First-principles data

r²SCAN+U+rVV10 predicts that (NH4)2CrF5·6H2O [P-3c1] has a gap slope with pressure of 48.1 meV/GPa, a computed gap slope with log volume of -1.41 eV, a computed least direct gap slope with log volume of -1.32 eV, a log moment slope with log volume of -0.02 and a hydrostatic bulk modulus of 29.3 GPa.
r2SCAN meta-GGA predicts that RbScAs2O7 [P21/c] has a gap slope with pressure of 36.6 meV/GPa, a computed gap slope with log volume of -1.45 eV, a computed least direct gap slope with log volume of -2.13 eV and a hydrostatic bulk modulus of 39.6 GPa.
r²SCAN+rVV10 gives Ag2SiTe2Se [Cmc21] a gap slope with pressure of 49.8 meV/GPa, a computed gap slope with log volume of -2.43 eV, a computed least direct gap slope with log volume of -2.99 eV and a hydrostatic bulk modulus of 48.8 GPa.
r2SCAN meta-GGA gives NaPbBrF2 [P4mm] a gap slope with pressure of 34.5 meV/GPa, a computed gap slope with log volume of -1.10 eV, a computed least direct gap slope with log volume of -3.19 eV and a hydrostatic bulk modulus of 31.8 GPa.
r2SCAN meta-GGA predicts that PdS2O7 [P21/c] has a gap slope with pressure of -119 meV/GPa, a computed gap slope with log volume of 2.39 eV and a hydrostatic bulk modulus of 20.0 GPa.
r²SCAN+rVV10 gives Na2Pt(OH)6 [P-3] a gap slope with pressure of -19.3 meV/GPa, a computed gap slope with log volume of 0.74 eV, a computed least direct gap slope with log volume of 0.65 eV and a hydrostatic bulk modulus of 38.2 GPa.
r²SCAN+rVV10 predicts that Y6NiBr10 [P-1] has a gap slope with pressure of -91.1 meV/GPa, a computed gap slope with log volume of 2.07 eV, a computed least direct gap slope with log volume of 2.14 eV and a hydrostatic bulk modulus of 22.8 GPa.
r²SCAN+U predicts that Rb2FeF5 [Pnma] has a gap slope with pressure of -7.9 meV/GPa, a computed gap slope with log volume of 0.29 eV, a computed least direct gap slope with log volume of 0.33 eV, a log moment slope with log volume of 0.01 and a hydrostatic bulk modulus of 36.4 GPa.
r2SCAN meta-GGA predicts that AlW4Se8 [F-43m] has a gap slope with pressure of -16.4 meV/GPa, a computed gap slope with log volume of 1.50 eV, a computed least direct gap slope with log volume of 0.90 eV, a log moment slope with log volume of 0.41 and a hydrostatic bulk modulus of 91.2 GPa.
r2SCAN meta-GGA gives α′H-Ca2SiO4 [Pnma] a gap slope with pressure of 55.2 meV/GPa, a computed gap slope with log volume of -6.00 eV, a computed least direct gap slope with log volume of -6.00 eV and a hydrostatic bulk modulus of 109 GPa. In experiments on Ca2SiO4 (P21/c), the bulk modulus is 103 GPa (powder).
r²SCAN+U predicts that ZnNiFeF6 [P42nm] has a gap slope with pressure of 18.4 meV/GPa, a computed gap slope with log volume of -2.16 eV, a computed least direct gap slope with log volume of -2.17 eV, a log moment slope with log volume of 0.04 and a hydrostatic bulk modulus of 118 GPa.
r²SCAN+rVV10 gives SbAsTeSe2 [R3m] a gap slope with pressure of -149 meV/GPa, a computed gap slope with log volume of 4.86 eV, a computed least direct gap slope with log volume of 4.86 eV and a hydrostatic bulk modulus of 32.5 GPa.
r2SCAN meta-GGA gives LaRhF7 [P21/c] a gap slope with pressure of -19.9 meV/GPa, a computed gap slope with log volume of 0.70 eV, a computed least direct gap slope with log volume of 0.72 eV, a log moment slope with log volume of 0.04 and a hydrostatic bulk modulus of 35.2 GPa.
r²SCAN+rVV10 predicts that CsLi2Cl3 [Pbcn] has a gap slope with pressure of 197 meV/GPa, a computed gap slope with log volume of -4.17 eV, a computed least direct gap slope with log volume of -4.17 eV and a hydrostatic bulk modulus of 21.1 GPa.
r2SCAN meta-GGA gives scheelite SrWO4 [I41/a] a gap slope with pressure of -3.3 meV/GPa, a computed gap slope with log volume of 0.24 eV, a computed least direct gap slope with log volume of 0.24 eV and a hydrostatic bulk modulus of 73.1 GPa. Measurements on it find a pressure slope of the gap of 3.7 meV/GPa (scheelite, direct gap) and a bulk modulus of 63 GPa (scheelite, powder, ADXRD in diamond-anvil cell).
r2SCAN meta-GGA gives K3B6O10Br [R3m] a gap slope with pressure of 52.5 meV/GPa, a computed gap slope with log volume of -2.89 eV, a computed least direct gap slope with log volume of -2.89 eV and a hydrostatic bulk modulus of 55.0 GPa.
r2SCAN meta-GGA predicts that Ga2GeV12S24 [Imm2] has a gap slope with pressure of 3.7 meV/GPa, a computed gap slope with log volume of -0.27 eV, a log moment slope with log volume of 0.73 and a hydrostatic bulk modulus of 72.7 GPa.
r2SCAN meta-GGA gives SrTiF6 [Fm-3m] a gap slope with pressure of 43.6 meV/GPa, a computed gap slope with log volume of -2.33 eV, a computed least direct gap slope with log volume of -2.33 eV and a hydrostatic bulk modulus of 53.5 GPa.
r²SCAN+rVV10 predicts that C2H3ClCuN [Pnma] has a gap slope with pressure of -75.9 meV/GPa, a computed gap slope with log volume of 1.26 eV, a computed least direct gap slope with log volume of 0.31 eV and a hydrostatic bulk modulus of 16.5 GPa.
r²SCAN+rVV10 predicts that C10H9Mo2N3O8 [P-1] has a gap slope with pressure of -159 meV/GPa, a computed gap slope with log volume of 3.06 eV and a hydrostatic bulk modulus of 19.3 GPa.
r²SCAN+rVV10 gives KN2SO2F5 [P21/m] a gap slope with pressure of -26.0 meV/GPa, a computed gap slope with log volume of 0.54 eV, a computed least direct gap slope with log volume of 0.01 eV and a hydrostatic bulk modulus of 20.8 GPa.
r²SCAN+U predicts that CrSnF5 [Immm] has a gap slope with pressure of -71.5 meV/GPa, a computed gap slope with log volume of 5.40 eV, a computed least direct gap slope with log volume of 5.95 eV, a log moment slope with log volume of 0.03 and a hydrostatic bulk modulus of 75.5 GPa.
r²SCAN+U gives MgMn2O4 [Cm] a gap slope with pressure of 2.9 meV/GPa, a computed gap slope with log volume of -0.47 eV, a computed least direct gap slope with log volume of 0.04 eV, a log moment slope with log volume of 0.23 and a hydrostatic bulk modulus of 163 GPa. Experiment gives MgMn2O4 (tetragonal spinel, I41/amd) a bulk modulus of 155.1 GPa (high-pressure synchrotron powder XRD).
r2SCAN meta-GGA predicts that BaTi4O9 [Pmmn] has a gap slope with pressure of 12.5 meV/GPa, a computed gap slope with log volume of -1.90 eV, a computed least direct gap slope with log volume of -2.60 eV and a hydrostatic bulk modulus of 152 GPa.